CDW phase of 1T-TiSe2: calculated and measured properties

Lattice constant c
- calculated, rev-vdW-DF2: 11.96 Å
- measured: 11.993 Å (single crystal, 30 K, synchrotron single-crystal X-ray diffraction)

Lattice constant a
- calculated, rev-vdW-DF2: 7.04 Å
- measured: 7.059 Å (single crystal, 30 K, synchrotron single-crystal X-ray diffraction)